First-principles data

* NaScSi<sub>2</sub>O<sub>6</sub> [C2/c, no. 15]: HSE06 calculated band gap 7.1 eV
* Hf<sub>12</sub>TiN<sub>7</sub> [R-3, no. 148]: r2SCAN crystal density 12.80 g cm⁻³, cohesive energy per atom 7.08 eV/atom, density of states at the Fermi level 0.459 per eV per atom
* TiTa<sub>3</sub> [Fm-3m, no. 225]: r2SCAN bulk elastic modulus 169 GPa
* BaPt<sub>4</sub>As<sub>6</sub> [C2/c, no. 15]: HSE06 calculated minimum direct energy gap 0.65 eV, calculated E<sub>g</sub> (with SOC) 0.64 eV
* Cd2SnGeAs4 [I-4]: r2SCAN+rVV10 bulk elastic modulus 61 GPa
* CaSb<sub>2</sub>F<sub>12</sub> (001) [P-4m2, no. 115]: HSE06, as a correction to r2SCAN+rVV10 HSE06-calculated ionization energy (IE) 12.02 eV, HSE06 electron affinity of the most stable surface 4.49 eV
* Ca<sub>2</sub>PdIn<sub>8</sub> [P4/mmm, no. 123]: r2SCAN ΔH<sub>f</sub> -0.4 eV/atom
* Sc3CdO [Pm-3m]: r2SCAN+rVV10 modulus of rigidity (G) 80 GPa, E 193 GPa
* Ag2HgSnSe4 [Pmn21]: PBEsol atomic volume 27 Å³/atom [measured: volume 27.13 Å³/atom (diffraction)]
* BaSnS3 [Pnma]: HSE06 calculated minimum direct energy gap 1.93 eV, calculated E<sub>g</sub> (with SOC) 1.68 eV
* Sr<sub>2</sub>GaNbO<sub>6</sub> [I4/m, no. 87]: r2SCAN+rVV10 net spin moment 0.0 Bohr magnetons per atom
* AlI<sub>3</sub>Cl<sub>6</sub> [P-1, no. 2]: r2SCAN atomic volume 41 Å³/atom [measured: AlI3Cl6 (C2/c): volume 32.59 Å³/atom (diffraction)]
* Rh<sub>34</sub>CS<sub>30</sub> [Pm-3m, no. 221], no spin: r2SCAN ΔH<sub>f</sub> -0.5 eV/atom
* TiWB [Cmcm]: r2SCAN crystal density 10.96 g cm⁻³, energy relative to the most stable decomposition products 6 meV/atom, cohesive energy per atom 6.88 eV/atom, density of states at the Fermi level 0.45 per eV per atom
* BaYFe2O5 [Pmma], (010) surface: r2SCAN γ<sub>surf</sub> 0.7 J/m2
* CaPdSb [Pnma], (201) surface: r2SCAN electron work function 3.5 eV